DFT results

Q: What does DFT-PBEsol give for Au2ScBO4 (I-4) (remark: without LO-TO splitting)?
A: The highest phonon wavenumber at q = 0 (without LO–TO splitting) is 875 cm^-1.

Task: estimate the DFT-HSE06 result for Ni5SiAs (P4/mmm) (+0.5% uniaxial strain along [001]).
Answer: D(E) averaged from about 0.2 eV below to about 0.2 eV above E_F 0.381 states/eV per atom, elastic strain energy 0.098 meV/atom and uniaxial stress (+ tensile, − compressive) 0.581 GPa

Q: What does TM give for MgMoN2 (P6_3/mmc) (at 6 GPa)?
A: The mean atomic volume is 9.4 Å³/atom.
In experiments on MgMoN2 (P63/mmc) at ambient pressure, the volume is 9.68 Å³/atom (298 K, diffraction).

Task: estimate the DFT-PBEsol result for Ta3Pd (Pm-3n).
Answer: lowest ω_opt(Γ) (< 0 if imaginary) 84.74 cm^-1

Q: What does RS-DDH give for AgZrPO5 (C2/c)?
A: The theoretical minimum direct energy gap is 5.646 eV.

Q: What does DFT-PBEsol give for La5YAu4Li2 (I4mm)?
A: The lowest ω_opt(Γ) (< 0 if imaginary) is 19.59 cm^-1.

Q: What does optPBE-vdW give for TaVSi (Imma)?
A: The D(E) averaged from about 0.2 eV below to about 0.2 eV above E_F is 0.725 states/eV per atom.

Task: estimate the HSE06+D3(BJ) result for Ga4Te3Se (P3m1) (at 4.5 GPa).
Answer: theoretical E_g 0.48 eV

Q: What does r²SCAN+SOC give for MnIr3 (Pm-3m)?
A: The D(E) averaged from about 0.2 eV below to about 0.2 eV above E_F is 1.080 states/eV per atom, the maximum atom-resolved spin moment is 3.301 μB and the largest absolute orbital contribution to an atom's magnetic moment is 0.135 μB.

Task: estimate the r²SCAN+D3(BJ) result for TiSe2 (P6_3mc) (-1.6% biaxial strain in the (0001) plane).
Answer: out-of-plane strain ε_⊥ for the (0001) orientation 0.810 %

Task: estimate the DFT-HSE06 result for Sr2Au (I4/mmm).
Answer: formation energy -0.47 eV per atom

Task: estimate the PET-OMAD-S (machine-learned potential) result for SrCuSeF (P4/nmm) (-2% uniaxial strain along [110]) (remark: without LO-TO splitting).
Answer: highest phonon wavenumber at q = 0 (without LO–TO splitting) 310 cm^-1

Q: What does DFT-PBEsol give for CSi3 (R-3m)?
A: The theoretical E_g is 0.00 eV.

Q: What does DFT-PBEsol give for Y2GaSb4 (P-4m2)?
A: The formation energy is -0.67 eV per atom.

Task: estimate the DFT (LDA) result for BeCa3O4 (I-42m).
Answer: theoretical minimum direct energy gap 3.921 eV

Q: What does DFT-PBEsol give for SrMgCu2Si2 (P-3m1)?
A: The room-temperature resistivity is 16.4 μΩ·cm.

Task: estimate the DFT-PBEsol result for Ca6Si2SO (C2/m) (remark: doubtful).
Answer: mean high-frequency relative permittivity 12.67 and n_avg (long-wavelength limit, mean over directions) 3.560

Q: What does PET-OMat-S (machine-learned potential) give for Ga3Al3P2Sb4 (P3m1) (remark: without LO-TO splitting)?
A: The highest phonon wavenumber at q = 0 (without LO–TO splitting) is 404 cm^-1.

Q: What does DFT-PBEsol give for Na2MgC2O6 (R-3m)?
A: The mean atomic volume is 10.6 Å³/atom.
In the lab, Na2MgC2O6 (R-3) shows a volume of 10.54 Å³/atom (diffraction).

Q: What does DFT-r2SCAN give for Mg2EuAs2 (P-3m1)?
A: The lowest ω_opt(Γ) (< 0 if imaginary) is 99.53 cm^-1.

Task: estimate the PET-MAD-S 1.6 (machine-learned potential) result for LiZn2GaMg (I-4m2) (remark: without LO-TO splitting).
Answer: highest phonon wavenumber at q = 0 (without LO–TO splitting) 283 cm^-1

Task: estimate the MS-PBEl result for NbVMo (P3m1).
Answer: D(E) averaged from about 0.2 eV below to about 0.2 eV above E_F 1.085 states/eV per atom and mean Fermi speed 3.985 10⁵ m/s

Task: estimate the DD-r²SCANH result for LiNbO3-type MgTiO3 (R3c) (+1% uniaxial strain along [11-20]).
Answer: theoretical minimum direct energy gap 6.022 eV
Experimentally, unstrained MgTiO3 (geikielite, R-3) has a band gap of 3.7 eV.

Q: What does DFT-PBEsol give for Li2O (Fm-3m) (+2.4% uniaxial strain along [110])?
A: The lowest ω_opt(Γ) (< 0 if imaginary) is 406.3 cm^-1, the average lattice thermal conductivity at 300 K is 16.97 W/(m K) and the mean phonon thermal conductivity κ_ph at 300 K, excluding phonon-isotope scattering is 17.39 W/(m K).

Q: What does DFT-r2SCAN give for PdAl4Si (P4/mmm)?
A: The theoretical E_g is 0.00 eV.

Q: What does N12 give for Sc6RuP2 (P-62m)?
A: The formation energy is -0.81 eV per atom.

Q: What does DFT-PBEsol give for Sc3GaAlN5 (R3m) (+3% uniaxial strain along [0001], other dimensions held)?
A: The lowest ω_opt(Γ) (< 0 if imaginary) is 60.02 cm^-1, the mean high-frequency relative permittivity is 6.484, the n_avg (long-wavelength limit, mean over directions) is 2.546 and the double refraction (n_e − n_o) is -0.068.

Task: estimate the DFT-HSE06 result for Nb3HfCN3 (I4mm).
Answer: formation energy -1.13 eV per atom

Task: estimate the optB88-vdW result for Cd2BeSeTe2 (Imm2).
Answer: formation energy -0.43 eV per atom

Task: estimate the MACE-MPA-0 (machine-learned potential) result for TiWAl (Fmm2).
Answer: lowest ω_opt(Γ) (< 0 if imaginary) 46.07 cm^-1

Q: What does PET-OMat-S+D3(BJ) (machine-learned potential) give for InGaSe2Te (Cm)?
A: The formation energy is -0.40 eV per atom.

Q: What does OFR2 give for TaNbCuNi (P4mm)?
A: The formation energy is -0.05 eV per atom.